First-principles data

MACE-MPA-0 (machine-learned potential) gives FeNi in Pmma, no. 51 a volume of 11.4 Å³ per atom. As measured, FeNi (P4/mmm) has a volume of 11.49 Å³/atom (diffraction).